Na3As (sodium arsenide) (P63cm, hexagonal) / r2SCAN / formation energy -0.6 eV/atom [lab value: formation enthalpy -200 kJ/mol (powder, experimental enthalpy quoted from thermochemical tables)]
LaTc3O12 (R3c, rhombohedral) / r²SCAN shifted to the HSE06 gap / refractive index at long wavelengths 1.90 / electronic permittivity 3.60 / refractive index at 589 nm 1.96 / birefringence at long wavelengths 0.029 / birefringence at 589 nm 0.032 / Abbe number 21
Ag5Bi2F12 (C2/m) / r2SCAN / electrons per atom (filled shells, Ag 4d) 9.8 / band centre from the valence band top (filled shells, Ag 4d) -1.74 eV / electrons per atom (filled shells, Bi 6s) 1.9 / band centre from the valence band top (filled shells, Bi 6s) -7.65 eV / electrons per atom (filled shells, Bi 6p) 0.9 / band centre from the valence band top (filled shells, Bi 6p) -4.69 eV
KNaHgTe2 (I-4m2, tetragonal) / r²SCAN+rVV10 / quadrupole coupling size (Na) 0.788 MHz / highest NQR line (Na) 0.394 MHz / field gradient Vzz (Te) -38.2 ×10²¹ V/m² / field gradient's asymmetry (Te) 0.42
Y4Ni3Rh (Pmm2, orthorhombic) / r2SCAN / absorption of a small sphere in water (400 to 700 nm) 16 μm²/μm³ / absorption of a small sphere in water (700 to 1350 nm) 4.5 μm²/μm³
Cs3Nb2S11 (P21/c, monoclinic) / r²SCAN+rVV10 shifted to the HSE06 gap / refractive index at long wavelengths 2.29 / electronic permittivity 5.22 / refractive index at 589 nm 2.49 / birefringence at long wavelengths 0.117 / birefringence at 589 nm 0.144 / onset of direct absorption at 1 per μm 2.41 eV
LaPuCd2As2O2 (P4mm, tetragonal) / r2SCAN / largest spin moment within a sphere 4.37 μB
ScMgAu4 (C2/m) / r2SCAN / plasma frequency 5.55 eV / rms Fermi velocity 7.25 ×10⁵ m/s / resistivity times mean free path 12.1 ×10⁻¹⁶ Ω m² / lowest plasma frequency 5.23 eV / highest plasma frequency 5.88 eV / resistivity times mean free path along best axis 10.7 ×10⁻¹⁶ Ω m²
Hg2P3Br (Pbcn, orthorhombic) / r2SCAN / bulk over shear modulus 2.22 / longitudinal sound speed 3.49 km/s / transverse sound speed 1.85 km/s / mean sound speed 2.07 km/s / Debye temperature 213 K / minimum lattice thermal conductivity 0.48 W/(m K)
NiPd2Zn5 (I4/mmm, tetragonal) / r2SCAN / nearest neighbours (Ni–Zn) 2.55 Å / nearest neighbours (Zn–Zn) 2.55 Å / nearest neighbours (Pd–Zn) 2.62 Å
MnP2O8 (C2/c) / r²SCAN+U / electron density of states mass 5.2 m_e / effective density of conduction states at 300 K 2.9e+20 per cm³ / distance to the next conduction band of its spin 0.01 eV / hole mass 14 m_e / hole density of states mass 14 m_e / effective density of valence states at 300 K 1.4e+21 per cm³
Y2ZrAu6 (C2/m, monoclinic) / r2SCAN / colour CIELAB (L*) 75 / colour CIELAB (a*) 1 / colour CIELAB (b*) 8 / colour CIELAB (C*) 8